Simulation summary

- FeB-type TiSi: r2SCAN meta-GGA energy of formation -0.80 eV per atom [experiment: formation enthalpy -39.2 kcal/mol (orthorhombic)]
- monoclinic InGa3PBiSb2 in Cm, #8: r2SCAN meta-GGA (remark: doubtful: it includes the strain energy of another functional's geometry) energy of formation -0.18 eV per atom
- KLi4TaO5 in P-1: vdW-DF2 (remark: doubtful: it includes the strain energy of another functional's geometry) energy of formation -2.64 eV per atom
- trigonal ordered ZnS0.5Se0.5 in P3m1, #156: GGA-PBEsol energy of formation -0.73 eV per atom
- monoclinic ordered HfS0.5Se1.5 in Pm, #6: rev-vdW-DF2 energy of formation -1.44 eV per atom
- monoclinic ordered Al0.1In0.1Ga0.8Sb in Pm, #6: PET-OMat-S (machine-learned potential) energy of formation -0.13 eV per atom
- L12 AgAu3 in Pm-3m, #221: WC energy of formation -0.05 eV per atom
- monoclinic FeVSi2 in P2_1, #4: PET-OMat-S (machine-learned potential) energy of formation -0.43 eV per atom
- monoclinic ordered In0.125Ga0.5Al0.375Sb0.5As0.5 in Pm, #6: GGA-PBE (remark: doubtful: it includes the strain energy of another functional's geometry) energy of formation -0.23 eV per atom
- trigonal ordered Ga0.5Al0.5As0.5Sb0.5 in P3m1, #156: GGA-PBE energy of formation -0.27 eV per atom
- monoclinic AlIn5PAs5 in Pm, #6: SCAN (remark: doubtful: it includes the strain energy of another functional's geometry) energy of formation -0.37 eV per atom
- orthorhombic MgHfZrO5 in Amm2, #38: DFT-LDA (remark: doubtful: it includes the strain energy of another functional's geometry) energy of formation -3.61 eV per atom
- rhombohedral ordered Sc0.8In0.2N in R-3m, #166: r2SCAN meta-GGA energy of formation -1.75 eV per atom
- TaVC2 in P4/mmm: PET-OMAD-S (machine-learned potential) energy of formation -0.56 eV per atom
- rhombohedral TlInP2 in R3m, #160: GGA-PBE energy of formation -0.02 eV per atom
- tetragonal SrPd2As2 in P4/nmm, #129: PET-OMAD-S (machine-learned potential) energy of formation -0.79 eV per atom
- ZnO in F-43m: RPBE (remark: doubtful: it includes the strain energy of another functional's geometry) energy of formation -1.30 eV per atom [experiment: ZnO (hexagonal, P63mc): formation enthalpy -350.5 kJ/mol, or -1.816 eV/atom (298 K)]
- Pt2GeSi in P21/m: DFT-LDA (remark: doubtful: it includes the strain energy of another functional's geometry) energy of formation -0.61 eV per atom
- monoclinic Ti5NiPd2Si8 in Pm, #6: WC (remark: doubtful: it includes the strain energy of another functional's geometry) energy of formation -0.60 eV per atom
- Ga6AlInP8 in Pm: RPBE energy of formation -0.42 eV per atom
- W4S3Te5 in Pm: DFT-LDA (remark: doubtful: it includes the strain energy of another functional's geometry) energy of formation -0.31 eV per atom
- GeSn3Si2N8 in Pm: GGA-PBEsol (remark: doubtful) energy of formation -0.23 eV per atom
- IrPt3Si4 in Pm: r²SCAN+rVV10 (remark: doubtful: it includes the strain energy of another functional's geometry) energy of formation -0.75 eV per atom
- orthorhombic Cs2SnBr3Cl3 in Fmm2, #42: PET-OMat-S (machine-learned potential) energy of formation -1.56 eV per atom
- ordered PdTe0.5Se1.5, 2D slab: GGA-PBEsol (remark: doubtful: it includes the strain energy of another functional's geometry) energy of formation -0.19 eV per atom
- trigonal ordered Al0.125Ga0.875N in P3m1, #156: PBE+D3(BJ) (remark: doubtful: it includes the strain energy of another functional's geometry) energy of formation -0.81 eV per atom
- monoclinic HfSeS in Cm, #8: rev-vdW-DF2 energy of formation -1.61 eV per atom
- Ta2NbN3 in Amm2: GGA-PBE (remark: doubtful: it includes the strain energy of another functional's geometry) energy of formation -1.23 eV per atom
- rutile MgF2 in P42/mnm: SevenNet-0 (machine-learned potential) energy of formation -3.51 eV per atom [experiment: formation enthalpy -268.4 kcal/mol (single crystal, 298.15 K, reaction calorimetry)]
- monoclinic ordered Sb2S1.5Te1.5 in Cm, #8, 2D slab, thickness 1 layer: revPBE+D3 (remark: doubtful: it includes the strain energy of another functional's geometry) energy of formation -0.10 eV per atom
- tetragonal BaYAs in I4/mmm, #139: GGA-PBE energy of formation -0.69 eV per atom
- zinc blende InP in F-43m, #216: PBE+D3(BJ) energy of formation -0.23 eV per atom [experiment: formation enthalpy -75 kJ/mol, or -0.39 eV/atom (298 K, thermochemical tables)]